formula  space group  case  theory  remark  result  measured
cubic Laves phase YCo<sub>2</sub>  No. 227  -  DFT (PBE)  -  volume 15.4 Å³ per atom  volume 15.65 Å³/atom (diffraction)
monoclinic SnPtS<sub>4</sub>  No. 10  +1% biaxial strain in the (100) plane  HSE06@PBE  -  calculated smallest direct gap 1.536 eV  -
hexagonal WSi<sub>2</sub>  No. 191  -  rSCAN  doubtful: it includes the strain energy of another functional's geometry  energy relative to the P6222 structure 681.2 meV/atom  -
monoclinic NbS<sub>2</sub>Cl<sub>2</sub>  No. 12  -2.4% uniaxial strain along [001]  HSE06@PBE  -  calculated band gap 2.19 eV  unstrained NbS2Cl2 (C2/m): band gap 1.89 eV (single crystal, 298 K, indirect, optical absorption)
hexagonal Al<sub>2</sub>NP  No. 187  -  PET-MAD-S 1.6+D3(BJ) (machine-learned potential)  doubtful: it relaxed to a cell whose proportions differ from the given one's by over 8%  lowest optical phonon at the zone centre (negative if imaginary) -258.1 cm⁻¹  -
rhombohedral Zn<sub>2</sub>PI  No. 166  -  MACE-MPA-0 (machine-learned potential)  without LO-TO splitting  top optical phonon 194 cm⁻¹  -
monoclinic B<sub>2</sub>Al<sub>4</sub>PAs<sub>5</sub>  No. 8  -  HSE06@PBE  -  calculated band gap 1.01 eV  -
HfSnS4  P2/m  -  hybrid DFT (HSE06)  -  calculated smallest direct gap 1.627 eV  -